DFT results

According to r²SCAN, Mg2HgZnTe4 (R3m) has a volume of 32.8 Å^3/atom.

At the BEEF-vdW level, YRu₃B₂ (P6/mmm) shows a volume of 13.3 Å^3/atom. Measurements on it find a volume of 13.13 Å³/atom (diffraction).

At the r²SCAN level, ordered K₀.₅Rb₁.₅NaIrBr₆ (Cm) shows a volume of 33.1 Å^3/atom.

At the r²SCAN level, Ag3AlGa2S6 (P31c) (+1.6% uniaxial strain along [11-20]) shows a volume of 18.8 Å^3/atom.